compound & space group & case & theory & result & measured \\
\hline
B2 AlRu & - & - & WC & N(E) within ~0.2 eV of E$_{F}$ 0.779 states/eV per atom; average Fermi velocity 5.661 10⁵ m/s & - \\
intermetallic PtFe$_{2}$ & P$\bar{3}$m1 & - & LAK & N(E) within ~0.2 eV of E$_{F}$ 0.845 states/eV per atom; average Fermi velocity 3.455 10⁵ m/s; spin polarization near the Fermi level -66.61 %; highest spin magnetic moment among all atomic sites 3.094 Bohr magnetons & - \\
TiZnGa2 & P4/mmm & +1.5% uniaxial strain along [001], other dimensions held & GGA-PBE & N(E) within ~0.2 eV of E$_{F}$ 0.311 states/eV per atom; average Fermi velocity 6.269 10⁵ m/s; E(ε) − E(0) 1.746 meV per atom; uniaxial stress σ (positive in tension) 2.929 GPa & - \\
PtCu & P-6m2 & - & GGA-PBE & N(E) within ~0.2 eV of E$_{F}$ 0.426 states/eV per atom; average Fermi velocity 7.429 10⁵ m/s; directionally averaged bare plasma frequency 6.825 eV; intraband plasma frequency ω$_{p}$ (E ∥ ab) 7.578 eV; unscreened plasma frequency along c 4.989 eV; direction-averaged ρλ 8.205 10⁻¹⁶ Ω m² & - \\
iron silicide (Fe$_{3}$Si) & Pm$\bar{3}$n & - & GGA-PBEsol & N(E) within ~0.2 eV of E$_{F}$ 0.816 states/eV per atom; spin polarization near the Fermi level 0.55 %; G$_{Hill}$ 103.3 GPa; Young's modulus E in the Hill approximation 264.4 GPa; elastic constant C$_{11}$ 400.7 GPa; elastic constant C$_{12}$ 100.3 GPa & Fe3Si (Fm-3m): shear modulus = 88 GPa (experimental value quoted from Rausch and Kayser), Young's modulus = 228 GPa (experimental value quoted from Rausch and Kayser) \\
Cu2TlSe2 & I4/mmm & +2.4% biaxial strain in the (100) plane, other dimensions held & GGA-PBEsol & N(E) within ~0.2 eV of E$_{F}$ 0.449 states/eV per atom; E(ε) − E(0) 6.425 meV per atom; average of the two in-plane principal stresses (tension taken as positive) 2.197 GPa & - \\
HfSeTe & P$\bar{6}$m2 & - & DFT-LDA & N(E) within ~0.2 eV of E$_{F}$ 0.363 states/eV per atom & - \\
ThCr2Si2-type BaRh2As2 & I4/mmm & -1% uniaxial strain along [100] & PW91 & N(E) within ~0.2 eV of E$_{F}$ 0.715 states/eV per atom; E(ε) − E(0) 0.595 meV per atom; uniaxial stress σ (positive in tension) -1.013 GPa & - \\
palladium platinum phosphide (PdPtP) & P$\bar{6}$2m & - & GGA-PBEsol & N(E) within ~0.2 eV of E$_{F}$ 0.574 states/eV per atom & - \\
ZrRh & Pm-3m & - & WC & N(E) within ~0.2 eV of E$_{F}$ 0.928 states/eV per atom; average Fermi velocity 5.553 10⁵ m/s & - \\
BaCo$_{2}$CN & Fmmm & under biaxial strain of +3% in the (001) plane & r²SCAN & N(E) within ~0.2 eV of E$_{F}$ 0.537 states/eV per atom & - \\
vanadium tungsten carbide (VWC$_{2}$) & P$\bar{6}$m2 & - & GGA-PBEsol & N(E) within ~0.2 eV of E$_{F}$ 0.524 states/eV per atom; average Fermi velocity 4.631 10⁵ m/s & - \\
CaSrRu2O6 & Fm-3m & - & LAK & N(E) within ~0.2 eV of E$_{F}$ 0.258 states/eV per atom; spin polarization near the Fermi level -69.18 %; highest spin magnetic moment among all atomic sites 1.431 Bohr magnetons & - \\
MnP-type PtGe & Pnma & +1% biaxial strain in the (001) plane & GGA-PBEsol & N(E) within ~0.2 eV of E$_{F}$ 0.250 states/eV per atom; E(ε) − E(0) 2.264 meV per atom; average of the two in-plane principal stresses (tension taken as positive) 2.263 GPa & - \\
ScCu2 & P6/mmm & at 3 GPa & vdW-DF-cx & N(E) within ~0.2 eV of E$_{F}$ 0.714 states/eV per atom; average Fermi velocity 4.545 10⁵ m/s & - \\
ScNbP$_{2}$Cl$_{2}$ & P$\bar{6}$m2 & - & MS2 & N(E) within ~0.2 eV of E$_{F}$ 0.560 states/eV per atom & - \\
TiAs & P63/mmc & -2% biaxial strain in the (0001) plane & GGA-PBEsol & N(E) within ~0.2 eV of E$_{F}$ 0.427 states/eV per atom & - \\
Ti2S3Se & P3m1 & on the lattice of Mo2S3Se & PBE+D3(BJ) & N(E) within ~0.2 eV of E$_{F}$ 0.370 states/eV per atom & - \\
manganese tin carbide (Mn$_{3}$SnC) & Pm$\bar{3}$m & - & GGA-PBEsol & N(E) within ~0.2 eV of E$_{F}$ 0.744 states/eV per atom; spin polarization near the Fermi level -39.62 %; highest spin magnetic moment among all atomic sites 1.035 Bohr magnetons & ordered moment = 2.4 μB (cubic antiperovskite, powder, for Mn, neutron diffraction) \\
barium tantalum iridium oxide (Ba$_{2}$TaIrO$_{6}$) & P4/mmm & under biaxial strain of +4.5% in the (001) plane & WC & N(E) within ~0.2 eV of E$_{F}$ 0.416 states/eV per atom & - \\
hafnium titanium nitride (Hf$_{3}$TiN$_{4}$) & Pm$\bar{3}$m & in the unit cell of Hf$_{3}$ZrN$_{4}$ & GGA-PBEsol & N(E) within ~0.2 eV of E$_{F}$ 0.385 states/eV per atom & - \\
SnGeSi & P3m1 & uniaxial strain ε = -1% along [11$\bar{2}$0] & r²SCAN & N(E) within ~0.2 eV of E$_{F}$ 0.019 states/eV per atom; E(ε) − E(0) 0.878 meV per atom; uniaxial stress σ (positive in tension) -1.105 GPa & - \\
Hf$_{2}$GeSn & P3m1 & - & GGA-PBEsol & N(E) within ~0.2 eV of E$_{F}$ 0.832 states/eV per atom; average Fermi velocity 4.888 10⁵ m/s & - \\
WCS & C2/m & - & GGA-PBE & N(E) within ~0.2 eV of E$_{F}$ 0.421 states/eV per atom & - \\